Computed values

PET-OMAD-S (machine-learned potential) predicts that LaTiSi (space group P4/nmm) has an average volume per atom of 22.1 Å3/atom. r2SCAN+D3(BJ)-ATM+SOC predicts that Nb3AsN (space group Pm-3m) has an average volume per atom of 14.8 Å3/atom. GGA-PBEsol predicts that CsAgSnCl6 (space group P312) has an average volume per atom of 33.4 Å3/atom. HSE predicts that Sn6SiC (space group P3m1) (+1.5% biaxial strain in the (0001) plane) has an average volume per atom of 28.7 Å3/atom. GGA-PBEsol predicts that Sn2GeSe3 (space group P3m1) (under biaxial strain of +1.6% in the (11-20) plane) has an average volume per atom of 25.3 Å3/atom. HISS+SOC gives Nb2Sn (space group Cmmm) an average volume per atom of 18.7 Å3/atom. PET-OMat-S (machine-learned potential) gives Pb2HfZrO6 (space group P1) (at 6 GPa) an average volume per atom of 13.9 Å3/atom. PBE0 predicts that Mg2ZnCdSn2O8 (space group Imm2) has an average volume per atom of 12.1 Å3/atom. r2SCAN+D3(BJ) predicts that Ga3Al4Sb7 (space group R3m) has an average volume per atom of 28.8 Å3/atom. LDA+U gives Ce2O2S (space group P-3m1) an average volume per atom of 18.3 Å3/atom. rev-vdW-DF2 predicts that CrFe2ScN (space group P4/mmm) has an average volume per atom of 11.3 Å3/atom. rev-vdW-DF2 predicts that BN (space group P-6m2) has an average volume per atom of 8.9 Å3/atom. Experiment gives BN (F-43m) a volume of 5.91 Å³/atom (diffraction). GGA-PBEsol gives VNbAs2P2 (space group Cm) an average volume per atom of 15.6 Å3/atom. GGA-PBEsol predicts that InTaO4 (space group I41md) has an average volume per atom of 12.3 Å3/atom. Measurements on InTaO4 (P2/c) find a volume of 11.98 Å³/atom (diffraction). MACE-MPA-0 (machine-learned potential) predicts that Ti2FeIr2PdAl2 (space group P-4m2) has an average volume per atom of 14.1 Å3/atom. SG4 predicts that Ti2PtNiCu2Al2 (space group P-4m2) has an average volume per atom of 13.5 Å3/atom. r²SCAN predicts that stannite-type Cu2CdSnTe4 (uniaxial strain ε = +2.25% along [100]) has an average volume per atom of 30.4 Å3/atom. optB86b-vdW predicts that V3TiC4 (space group Cmmm) has an average volume per atom of 9.2 Å3/atom. PET-OMat-S (machine-learned potential) gives Na2AlGaS4 (space group I-4) an average volume per atom of 23.4 Å3/atom. MACE-MPA-0 (machine-learned potential) predicts that La4CuIn3 (space group Pmm2) has an average volume per atom of 31.2 Å3/atom. DFT-LDA gives MgZrO3 (space group R3c) an average volume per atom of 11.1 Å3/atom. r²SCAN gives Nb4Ni4Si3Ge (space group I4mm) an average volume per atom of 13.7 Å3/atom. GFN1-xTB (tight binding) gives Ge3Sn5 (space group R3m) an average volume per atom of 30.0 Å3/atom. MACE-MPA-0 (machine-learned potential) gives TaRhCo4 (space group F-43m) an average volume per atom of 12.5 Å3/atom. HSE gives Re4CoNiSn6 (space group Immm) an average volume per atom of 19.1 Å3/atom. HSE gives Sc4PSb3 (space group Cmmm) an average volume per atom of 23.5 Å3/atom. PET-OMAD-S (machine-learned potential) predicts that RuPt (space group P4/mmm) has an average volume per atom of 14.1 Å3/atom. PET-OMAD-S (machine-learned potential) gives Ga5P2As2Sb (space group I-4m2) an average volume per atom of 22.7 Å3/atom. GGA-PBEsol predicts that antifluorite Mg2Ge (space group Fm-3m) has an average volume per atom of 21.5 Å3/atom. DFT-LDA gives LaAlIn2O6 (space group R-3) an average volume per atom of 13.5 Å3/atom. LDA+U gives NiRe2O8 (space group P-3m1) (under biaxial strain of +2% in the (0001) plane) an average volume per atom of 14.7 Å3/atom. PET-OMat-S (machine-learned potential) gives BaZrN2 (space group P4/nmm) an average volume per atom of 18.6 Å3/atom.